Formula & Symmetry & Case & Method & Remark & Result & experimental value \\
\hline
Mo$_{4}$CrTaC$_{4}$ & No. 10 & - & PBEsol+DMFT & - & max. long-lived d moment (PM state) 0.856 μ_B; maximum short-time (τ = 0) d-shell moment 2.112 μ_B; quasiparticle mass enhancement 1/Z 1.418 & - \\
Ni5Ga6 & Immm & (001) surface, 17.8 Å film & vdW-DF-C09 & - & density of states within about 0.2 eV of the Fermi energy 0.439 states/eV per atom & - \\
Zn$_{6}$Ni$_{5}$Mn & No. 71 & - & DFT (r2SCAN) & - & enthalpy of formation -0.22 eV/atom & - \\
Bi2Sb2Te3 & R-3m & (11-20) surface, 8.7 Å film & DFT (PBEsol) & - & CBM depth below vacuum 4.15 eV & - \\
LaCo4B & P6/mmm & - & vdW-DF-cx & - & density of states within about 0.4 eV of the Fermi energy 1.187 states/eV per atom; spin polarization near E$_{F}$ -51.36 %; maximum site-projected spin moment 1.503 μ_B & - \\
GdO$_{2}$ & No. 12 & (010) facet, d$_{slab}$ = 5.8 Å & DFT (r2SCAN) & - & valence band maximum below the vacuum level 3.91 eV & - \\
Ag7Au2Cu & Pm & - & DFT (r2SCAN) & - & enthalpy of formation -0.01 eV/atom & - \\
CuAuNi$_{2}$ & No. 119 & - & DFT (r2SCAN) & - & density of states within about 0.2 eV of the Fermi energy 1.034 states/eV per atom; average band velocity magnitude at E$_{F}$ 2.519 10⁵ m/s; spin polarization near E$_{F}$ -69.07 %; maximum site-projected spin moment 0.705 μ_B & - \\
Al$_{4}$ZnIr$_{5}$ & No. 123 & - & PET-OMat-S (machine-learned potential) & - & cell volume per atom 13.7 A^3/atom & - \\
Nb3V4Sn2 & P-3m1 & - & hybrid DFT (HSE06) & doubtful: it includes the strain energy of another functional's geometry & enthalpy of formation -0.11 eV/atom & - \\
AgTiZr & No. 107 & (110) facet, d$_{slab}$ = 8.7 Å & PET-OMat-S (machine-learned potential) & - & E$_{surf}$ 1.59 J/m² & - \\
GdRu4Sn6 & I-42m & - & DFT (PBEsol) & - & lattice constant a 6.830 Å; lattice parameter c 9.765 Å; density 9.287 g cm⁻³; average nearest-neighbor distance 2.644 Å; shortest interatomic distance d$_{min}$ 2.570 Å & a = 6.852 Å (X-ray diffraction) \\
CoPdNi2 & I-4m2 & - & DFT (PBEsol) & - & density of states within about 0.4 eV of the Fermi energy 1.315 states/eV per atom; spin polarization near E$_{F}$ -63.41 %; maximum site-projected spin moment 1.834 μ_B & - \\
Sr2CaPd4Sb3 & P-4m2 & neutral Pd vacancy (site 2 of 3), 30-atom cell, from the pure elements & r2SCAN+SOC & doubtful: it includes the strain energy of another functional's geometry & formation energy 0.90 eV & - \\
TaOCl$_{2}$Br & No. 12 & neutral O-site vacancy (V$_\text{O}$), 30-atom supercell & rVV10 & doubtful: the moment doesn't fit the electron count, so bands are partly filled on this k-mesh & net spin magnetisation per cell 0.667 μ_B; maximum site-projected spin moment 0.053 μ_B & - \\
Sc2FeC2 & C2/m & (010) surface, 9.2 Å film & DFT (PBEsol) & - & net spin moment 0.19 μB/atom & - \\
Co$_{7}$Ta$_{6}$ & No. 166 & - & DFT (r2SCAN) & - & enthalpy of formation -0.13 eV/atom & - \\
Ti2Ni2Ga & P4/mbm & - & MACE-MPA-0 (machine-learned potential) & - & cell volume per atom 13.9 A^3/atom & - \\
NpSeO$_{5}$ & - & sheet & PBEsol+U & - & calculated highest occupied to lowest unoccupied eigenvalue gap 2.617 eV & - \\
La$_{6}$CO$_{5}$ & No. 12 & neutral La-site vacancy (V$_\text{La}$) (site 2 of 2), 36-site supercell, all Δμ = 0 relative to the elemental phases & hybrid DFT (HSE06) & doubtful: it includes the strain energy of another functional's geometry & formation energy 2.05 eV & - \\
SnCu$_{3}$ & No. 194 & Sn-site Ca (Ca$_\text{Sn}$), substituted fraction x = 1/6 & hybrid DFT (HSE06) & - & density of states within about 0.4 eV of the Fermi energy 0.235 states/eV per atom & - \\
ordered Rb$_{0.5}$K$_{0.5}$SbS$_2$ & No. 5 & (100) facet, slab thickness = 19.0 Å & r2SCAN+D3(BJ) & - & E$_{surf}$ 0.36 J/m² & - \\
Ta2Pt9Ag & P4/mmm & neutral Pt vacancy (site 4 of 4), 24-atom cell, from the pure elements & DFT (PBEsol) & - & formation energy 1.83 eV & - \\
Al$_{2}$GaScO$_{6}$ & No. 164 & O-site Cl (Cl$_\text{O}$) (next to 1 Al and 3 Ga), 16.7% Cl substitution & DFT-LDA & doubtful: the moment doesn't fit the electron count, so bands are partly filled on this k-mesh & net spin magnetisation per cell 0.506 μ_B; maximum site-projected spin moment 0.140 μ_B & - \\
Bi$_{4}$Pt$_{3}$La$_{3}$ & No. 220 & - & LDA (VWN) & - & density of states within about 0.4 eV of the Fermi energy 0.796 states/eV per atom & - \\
CaRh2GaGe & I4mm & - & DFT (PBEsol) & - & elastic modulus C$_{33}$ 162.4 GPa; elastic modulus C$_{44}$ 46.87 GPa; VRH Poisson's ratio 0.304; longitudinal wave speed c$_{L}$ in a polycrystal 4.910 km s⁻¹; shear sound speed (polycrystalline) 2.605 km s⁻¹; θ$_{D}$ from elastic constants 332.9 K & - \\
Sc$_{4}$C$_{2}$SbTe & No. 187 & neutral Te-site vacancy (V$_\text{Te}$), 32-site supercell, all Δμ = 0 relative to the elemental phases & MS-PBEl & doubtful: it includes the strain energy of another functional's geometry & formation energy 2.10 eV & - \\
ScZrRuIr & Imm2 & - & DFT-LDA & - & calculated band-gap energy 0.00 eV & - \\
InKCl$_{3}$ & No. 146 & In-site Ga (Ga$_\text{In}$) (site 1 of 2), substituted fraction x = 1/8 & DFT (r2SCAN) & - & lattice constant a 7.547 Å; lattice parameter c 18.99 Å; avg. dopant–NN distance (6 neighbors) 3.001 Å; volume change per atom -1.474 % & - \\
ScBa$_{2}$AsO$_{6}$ & No. 225 & O-site S (S$_\text{O}$), substituted fraction x = 1/24 & WC & doubtful: it includes the strain energy of another functional's geometry & energy of substitution 4.28 eV & - \\
HgPt & - & (110) film, approx. thickness 8 Å, Cd instead of the outermost Hg & WC & - & WF 4.61 eV & - \\
GaNiTa & No. 187 & (11-20) facet, d$_{slab}$ = 6.2 Å & optPBE-vdW & - & WF 4.89 eV & - \\